DFT results

Within SCAN+rVV10, Li2InBS4 (Aem2) is found to have a computed band gap of 2.63 eV. Within r2SCAN+D4, C6H6N2O4S (Cc) is found to have a volume of 10.0 Å^3/atom. Experimentally, it has a volume of 10.65 Å³/atom (291 K, diffraction). Within HSE06, Au2InSeS2 (Cc) is found to have a DOS within ~0.4 eV of EF of 0.150 states/eV per atom. Ag2CdSiS2Se2 (C2) was studied in PBEsol, where its minimum optical phonon frequency ω_min at the Γ point (imaginary modes negative) equals 30.28 1/cm, its strong-absorption edge at α = 10 × 10⁴ cm⁻¹ equals 2.267 eV, its reflectance R at λ = 589 nm equals 27.48 %, its n(589 nm) equals 3.156, its absorption index k at 589 nm equals 0.366 and its n(193 nm) equals 2.107. Within AM05, Y3PSb2 (P-3m1) (+0.75% biaxial strain in the (0001) plane) is found to have a DOS within ~0.2 eV of EF of 0.180 states/eV per atom, an energy relative to the unstrained structure of 0.942 meV per atom and a mean in-plane normal stress in the tension-positive convention of 0.802 GPa. Within TASK, CuGaSi2O6 (R3) (+1% biaxial strain in the (0001) plane) (remark: doubtful) is found to have a directionally averaged hole effective mass (harmonic mean) of 4.724 m_e. Within PBEsol, URhGa5 (P4/mmm) is found to have a formation energy from the elements of -0.44 eV/atom. Within HSE06+D3(BJ), C14H8S6 (P21/c) (at 1 GPa) (remark: doubtful: the cell isn't fully relaxed) is found to have a computed band gap of 1.62 eV. Within PBEsol, FeNiCu2 (I-4m2) is found to have a compression modulus of 189 GPa. Within HSE06, NbNi2 (I4/mmm) (remark: without LO-TO splitting) is found to have a highest Γ-point phonon frequency of 256 1/cm. NbMo2Si3C6 (P3m1) was studied in PET-OMat-S (machine-learned potential), where its volume equals 11.9 Å^3/atom. RbZn2Cl5 (C2) was studied in r2SCAN+D3(BJ), where its computed band gap equals 4.84 eV. Within PBEsol, Sr4TeSe3 (I4/mmm) is found to have an electron effective mass m* of 0.36 m_e. Within HSE06, BaAg2SiSe2Te2 (Fmm2) (+2% uniaxial strain along [001]) is found to have a computed band gap of 1.36 eV. Within r2SCAN, Na2Sc2As2O (I4/mmm) (+2.4% uniaxial strain along [001]) is found to have a length of lattice vector a of 4.289 Å, a unit-cell edge length c of 15.48 Å, a crystallographic density Dx of 3.518 g/cm^3, an average nearest-neighbor distance of 2.525 Å, a shortest bond length from Sc to its first coordination sphere of 2.144 Å and a distance from Sc to its farthest first-shell neighbor of 2.144 Å. Within GW (G0W0 from HSE06), HgZn4SSe4 (I-4m2) is found to have a computed smallest valence-to-conduction band gap at the same k-point of 2.028 eV. Within MACE-MPA-0 (machine-learned potential), Sc3AuGa3Ge2 (P-62m) is found to have a volume of 18.2 Å^3/atom. Nb2O5 (C2/m) (+2.25% shear strain between [100] and [010]) was studied in HSE06, where its computed band gap equals 4.13 eV. Measurements on Nb2O5 (phase not stated) find a band gap of 3.4 eV (n-type). CaCoRuGe2 (F222) (F222 order) was studied in r2SCAN, where its crystallographic density Dx equals 6.717 g/cm^3, its average nearest-neighbor distance equals 2.509 Å, its length of lattice vector a equals 5.781 Å, its unit-cell edge length b equals 10.16 Å and its unit-cell edge length c equals 17.45 Å. Within r2SCAN, MnRh3Ga2 (P-3m1) (spins parallel) is found to have a computed band gap of 0.00 eV. Within MN12-SX, FeCl2F6 (R-3) is found to have a maximum local spin moment of 2.784 μB. Nb2Ni (Cmmm) (Amm2 order) was studied in optPBE-vdW, where its DOS within ~0.4 eV of EF equals 1.158 states/eV per atom and its energy relative to the ordered Fmmm structure equals 88.85 meV per atom. Within PET-OMat-S (machine-learned potential), Ta3Re4Si (Pmmm) is found to have a compression modulus of 268 GPa. Within HSE06, Ba3OS2 (P-3m1) (P-3m1 order with 33% unlike pairs) is found to have a computed band gap of 3.09 eV.